Calculated properties

Q: What does vdW-DF-C09 give for ordered Hf₀.₅Zr₀.₅N [P4/nmm, No. 129] (remark: doubtful: it includes the strain energy of another functional's geometry)?
A: The ΔEf is -2.23 eV per atom.

Task: estimate the PET-OMat-S (machine-learned potential) result for Cr₃P [I-42m, No. 121].
Answer: ΔEf -0.33 eV per atom
Measurements on Cr3P (I-4) find a formation enthalpy of -184 kJ/mol (give or take 0.017, at 298 K, from vapour pressures by Knudsen effusion).

Q: What does DFT-PBEsol give for Al₂TaTi [Amm2, No. 38]?
A: The ΔEf is -0.32 eV per atom.

Q: What does PW91 give for AlInTi₆C₂ [P4/mmm, No. 123] (remark: doubtful: it includes the strain energy of another functional's geometry)?
A: The ΔEf is -0.61 eV per atom.

Task: estimate the DFT-PBE result for Na₆CS [P-6m2, No. 187].
Answer: ΔEf 0.13 eV per atom

Task: estimate the DFT-PBE result for NiCoW₂ [P4/mmm, No. 123] (remark: not the ground state).
Answer: ΔEf 0.23 eV per atom

Q: What does optB88-vdW give for HfSiC₂ [P6₃mc, No. 186] (remark: doubtful: it includes the strain energy of another functional's geometry)?
A: The ΔEf is -0.19 eV per atom.

Q: What does SevenNet-0 (machine-learned potential) give for Au2CoSn [Fm-3m] (remark: not the ground state)?
A: The ΔEf is 0.24 eV per atom.